DFT results

1. L21 VMn₂Si: PBEsol atomic volume 11.0 Å^3/atom
2. BaSrZr₂O₆ in R3m, #160: PBEsol atomic volume 14.5 Å^3/atom
3. KLiTa2O6 in Pmm2: PBE atomic volume 12.7 Å^3/atom
4. B4 MgSe: LDA atomic volume 26.0 Å^3/atom
5. Cu₂ZnZrS₄ in I-42m, #121, -1.5% axial strain in the [001] direction: PET-OMat-S (machine-learned potential) atomic volume 20.2 Å^3/atom
6. BaSrTi2O6 in Amm2, +2.4% biaxial strain in the (001) plane: PBEsol atomic volume 12.7 Å^3/atom
7. AlB2-type ZrB₂: rev-vdW-DF2 atomic volume 10.3 Å^3/atom; vs experiment: volume 10.18 Å³/atom (diffraction)
8. PdAu in R-3m, #166: PBEsol atomic volume 15.7 Å^3/atom
9. hexagonal NiSb, +1.5% (0001) biaxial strain: PBE atomic volume 17.9 Å^3/atom; vs experiment: unstrained NiSb (P63/mmc): volume 17.22 Å³/atom (diffraction)
10. InSc₂N₃ in P3m1, #156: PBE atomic volume 15.0 Å^3/atom
11. Hf₂RuNiSi₂ in R-3m, #166: LDA atomic volume 16.6 Å^3/atom
12. hexagonal CdTe, +3% (0001) biaxial strain: PBE atomic volume 37.7 Å^3/atom; vs experiment: unstrained CdTe (F-43m): volume 34.01 Å³/atom (diffraction)
13. ErS in F-43m, #216, -2.25% (001) biaxial strain: PBE atomic volume 29.7 Å^3/atom; vs experiment: unstrained ErS (Fm-3m): volume 20.15 Å³/atom (diffraction)
14. Ta₂O₅ in Pmm2, #25: PET-OMat-S+D3(BJ) (machine-learned potential) atomic volume 12.6 Å^3/atom; vs experiment: Ta2O5 (Pmmm): volume 12.73 Å³/atom (diffraction)
15. Co₃Ni₃Cd₂C₂ in P4mm, #99, +1% (110) biaxial strain: PET-OMat-S (machine-learned potential) atomic volume 11.5 Å^3/atom
16. Na₃N in P6₃/mmc, #194: PET-OMAD-S (machine-learned potential) atomic volume 16.1 Å^3/atom; vs experiment: Na3N (Pm-3m): volume 26.37 Å³/atom (293 K, diffraction)
17. CaHoMn2O6 in Pmn21: PBE+U atomic volume 11.2 Å^3/atom
18. antifluorite Mg2Sn in Fm-3m: vdW-DF2 atomic volume 27.9 Å^3/atom; vs experiment: volume 25.80 Å³/atom (diffraction)
19. Pb₃Hg₂Te₅ in C2/m, #12: MACE-MPA-0 (machine-learned potential) atomic volume 33.2 Å^3/atom
20. GeTiO₄ in P-3m1, #164, +1.5% axial strain in the [11-20] direction: MACE-MPA-0 (machine-learned potential) atomic volume 23.1 Å^3/atom
21. TaNbO5 in C2/m: CHGNet 0.3.0 (machine-learned potential) atomic volume 14.3 Å^3/atom
22. YScInN₃ in P-3m1, #164: PET-OMAD-S (machine-learned potential) atomic volume 12.7 Å^3/atom
23. ScZnInO₄ in R3m, #160: LDA atomic volume 12.3 Å^3/atom
24. NbMoN₂ in P-6m2, #187: r2SCAN atomic volume 10.5 Å^3/atom
25. NaLiNb2O6 in R3, at 3 GPa: PBEsol atomic volume 11.0 Å^3/atom
26. In₂NSb in Cm, #8: PET-MAD-S 1.6 (machine-learned potential) atomic volume 23.4 Å^3/atom
27. PtPdSi₂ in Pmn2₁, #31: MACE-MPA-0 (machine-learned potential) atomic volume 15.0 Å^3/atom
28. GaAlN₂ in P3m1, #156: PW91 atomic volume 11.4 Å^3/atom
29. HfZr₂Ti₂N₅ in R3m, #160: PET-OMAD-S (machine-learned potential) atomic volume 10.7 Å^3/atom
30. MgZn4O5 in R3m, at 20 GPa: rigid-ion Morse (force field) atomic volume 10.6 Å^3/atom
31. Nb2S5 in I4/mmm, at 2 GPa: GFN1-xTB (tight binding) atomic volume 31.2 Å^3/atom
32. FeNiGe in P6₃/mmc, #194: PBEsol (remark: not the ground state) atomic volume 11.6 Å^3/atom